First-principles data

Q: What does DFT (r2SCAN) give for Ba2CuTeSe6 (I4/m)?
A: The cell volume per atom is 29 A^3/atom.

Task: estimate the PET-OMat-S+D3(BJ) (machine-learned potential) result for CdI2-type MgBr2 (P-3m1) (+0.5% biaxial strain in the (0001) plane).
Answer: cell volume per atom 26 A^3/atom

Q: What does MACE-MPA-0 (machine-learned potential) give for ZrTiSi2O8 (P3)?
A: The cell volume per atom is 20 A^3/atom.

Task: estimate the TPSS result for ScAgO3 (P6_3cm).
Answer: cell volume per atom 13 A^3/atom

Q: What does DFT (PBEsol) give for WMoO6 (P4cc) (at 7.5 GPa)?
A: The cell volume per atom is 12 A^3/atom.

Task: estimate the DFT-LDA result for GaAlP2 (P-4m2) (at 1.5 GPa).
Answer: cell volume per atom 20 A^3/atom

Task: estimate the DFT (PBEsol) result for Sc2Nb2CN3 (R-3m) (-2% (0001) biaxial strain).
Answer: cell volume per atom 11 A^3/atom

Task: estimate the DFT (PBEsol) result for HfZr2TiN4 (P2/m) (+3.6% (001) biaxial strain).
Answer: cell volume per atom 12 A^3/atom

Q: What does PBE+U give for MnVAlO4 (Imma)?
A: The cell volume per atom is 11 A^3/atom.

Task: estimate the PET-OMAD-S (machine-learned potential) result for InGaNSb (Pmc21) (-2% uniaxial strain along [001]).
Answer: cell volume per atom 21 A^3/atom

Task: estimate the DFT (PBEsol) result for orthorhombic magnesium silicon nitride (Pna2_1).
Answer: cell volume per atom 11 A^3/atom

Task: estimate the PET-OMat-S (machine-learned potential) result for ScNbNi2 (Pm) (+2.4% uniaxial deformation along [100]).
Answer: cell volume per atom 15 A^3/atom

Q: What does MACE-MPA-0 (machine-learned potential) give for SrSi6N8 (Imm2)?
A: The cell volume per atom is 12 A^3/atom.
When it is measured, the volume is 11.64 Å³/atom (diffraction).

Task: estimate the DFT (r2SCAN) result for o-hafnium oxide (Pca2_1) (at 10 GPa).
Answer: cell volume per atom 11 A^3/atom
Measurements on HfO2 (P21/c) at ambient pressure find a volume of 11.53 Å³/atom (diffraction).

Q: What does DFT (PBE) give for Y4Sb2Se3 (P-43m)?
A: The cell volume per atom is 37 A^3/atom.

Q: What does DFT-LDA give for Ca3ZnCu2O6 (P2/m)?
A: The cell volume per atom is 11 A^3/atom.

Q: What does PET-OMat-S (machine-learned potential) give for Pb3S2Se (P-3m1) (-3% (0001) biaxial strain)?
A: The cell volume per atom is 27 A^3/atom.

Q: What does DFT (PBEsol) give for Cu2AuSn (Fm-3m)?
A: The cell volume per atom is 15 A^3/atom.

Q: What does DFT (PBEsol) give for Ni3AuCu2Sn2 (Pm) (-2.4% (001) biaxial strain)?
A: The cell volume per atom is 14 A^3/atom.

Task: estimate the PET-OMat-S (machine-learned potential) result for rhombohedral bismuth ferrite (at 10 GPa).
Answer: cell volume per atom 12 A^3/atom
Experiment gives BiFeO3 (R3c) at ambient pressure a volume of 12.36 Å³/atom (296 K, diffraction).

Task: estimate the SevenNet-0 (machine-learned potential) result for Ge3Si3N8 (R-3m) (+1% (0001) biaxial strain).
Answer: cell volume per atom 10 A^3/atom

Task: estimate the DFT (r2SCAN) result for NbCrCN (P3m1) (+2% biaxial strain in the (11-20) plane).
Answer: cell volume per atom 10 A^3/atom

Task: estimate the DFT (PBEsol) result for MoSiC2 (R3m).
Answer: cell volume per atom 11 A^3/atom

Task: estimate the rev-vdW-DF2 result for PbSn3O4 (Cm).
Answer: cell volume per atom 18 A^3/atom